According to PBE, a sheet of MoSTe (-1% biaxial strain in its plane) (remark: without LO-TO splitting) has a top zone-centre optical mode of 407 cm⁻¹.
According to SevenNet-l3i5 (machine-learned potential), orthorhombic Ti3ZrO8 [Cmmm, #65] (+3% shear strain between [100] and [010]) (remark: without LO-TO splitting) has a top zone-centre optical mode of 755 cm⁻¹.
At the PET-OMAD-S (machine-learned potential) level, D022 Al3Ti (at 1.5 GPa) (remark: without LO-TO splitting) shows a top zone-centre optical mode of 343 cm⁻¹.
In experiments on unstrained LiC (Immm), the highest zone-centre phonon is 1872 cm⁻¹ (powder, Raman at room temperature). At the PBE level, LiC [Immm] (-2.25% biaxial strain in the (100) plane) (remark: without LO-TO splitting) shows a top zone-centre optical mode of 1902 cm⁻¹.
At the MACE-MPA-0 (machine-learned potential) level, AlInGa2O6 [P-3m1] (remark: without LO-TO splitting) shows a top zone-centre optical mode of 654 cm⁻¹.
At the GFN1-xTB (tight binding) level, α-Ti [P6_3/mmc, #194] (+1.6% biaxial strain in the (0001) plane) (remark: without LO-TO splitting) shows a top zone-centre optical mode of 305 cm⁻¹.
At the PBEsol level, orthorhombic V2F [Fmmm, #69] (on the lattice of Ta2F) (remark: without LO-TO splitting) shows a top zone-centre optical mode of 202 cm⁻¹.
According to PBE, CuAl2B6 [R-3m] (remark: without LO-TO splitting) has a top zone-centre optical mode of 893 cm⁻¹.
In the lab, MgS (Fm-3m) at ambient pressure shows a highest zone-centre phonon of 240 cm⁻¹ (infrared spectroscopy). According to PBEsol, rocksalt MgS [Fm-3m, #225] (at 10 GPa) (remark: without LO-TO splitting) has a top zone-centre optical mode of 329 cm⁻¹.
At the PBEsol level, tetragonal NbTeF2 [P4/mmm, #123] (+3.6% biaxial strain in the (001) plane) (remark: without LO-TO splitting) shows a top zone-centre optical mode of 376 cm⁻¹.
In experiments on unstrained ZnSe (zincblende, F-43m), the highest zone-centre phonon is 207 cm⁻¹ (Raman scattering). At the PBEsol level, 4H-ZnSe (+3.6% biaxial strain in the (0001) plane, other dimensions held) (remark: without LO-TO splitting) shows a top zone-centre optical mode of 222 cm⁻¹.
According to PBEsol, Heusler SnFe2Ti (remark: without LO-TO splitting) has a top zone-centre optical mode of 272 cm⁻¹.
According to SevenNet-l3i5 (machine-learned potential), hexagonal CoRuPd2Ge2 [P-6m2, #187] (remark: without LO-TO splitting) has a top zone-centre optical mode of 249 cm⁻¹.
According to MACE-MPA-0+D3(BJ) (machine-learned potential), orthorhombic CuAgSe [Cmcm, #63] (+1.8% shear strain between [001] and [100]) (remark: without LO-TO splitting) has a top zone-centre optical mode of 239 cm⁻¹.
According to PBE+D3(BJ), trigonal In2SeS [P-3m1, #164] (remark: without LO-TO splitting) has a top zone-centre optical mode of 273 cm⁻¹.
According to SevenNet-l3i5 (machine-learned potential), marcasite-type RuAs2 [Pnnm] (remark: without LO-TO splitting) has a top zone-centre optical mode of 293 cm⁻¹.
At the MACE-MPA-0 (machine-learned potential) level, hexagonal CuTi [P6_3/mmc, #194] (remark: without LO-TO splitting) shows a top zone-centre optical mode of 276 cm⁻¹.
According to r2SCAN, RbPb2PBr2 [P-6m2] (-1% biaxial strain in the (0001) plane) (remark: without LO-TO splitting) has a top zone-centre optical mode of 225 cm⁻¹.
In experiments on unstrained CdTe (F-43m), the highest zone-centre phonon is 141 cm⁻¹ (Raman scattering). According to PBEsol, CdTe (+1.5% biaxial strain in the (001) plane) (remark: without LO-TO splitting) has a top zone-centre optical mode of 141 cm⁻¹.
Measurements on Si0.75Ge0.25 (diamond-type random alloy, Fd-3m) find a highest zone-centre phonon of 502 cm⁻¹ (film, 300 K, Raman scattering). At the GFN1-xTB (tight binding) level, GeSi3 [R3m] (+4.5% biaxial strain in the (0001) plane, other dimensions held) (remark: without LO-TO splitting) shows a top zone-centre optical mode of 360 cm⁻¹.
At the PBEsol level, ScBN2 [P4/mmm] (remark: without LO-TO splitting) shows a top zone-centre optical mode of 725 cm⁻¹.
According to SevenNet-0 (machine-learned potential), rhombohedral Ni4N [R-3m, #166] (remark: without LO-TO splitting) has a top zone-centre optical mode of 452 cm⁻¹.
According to vdW-DF-C09, SrB6 [Pm-3m] (-1.6% uniaxial strain along [110]) (remark: without LO-TO splitting) has a top zone-centre optical mode of 1274 cm⁻¹.
According to PET-OMAD-S (machine-learned potential), orthorhombic TiPt2Si [Pmc2_1, #26] (remark: without LO-TO splitting) has a top zone-centre optical mode of 350 cm⁻¹.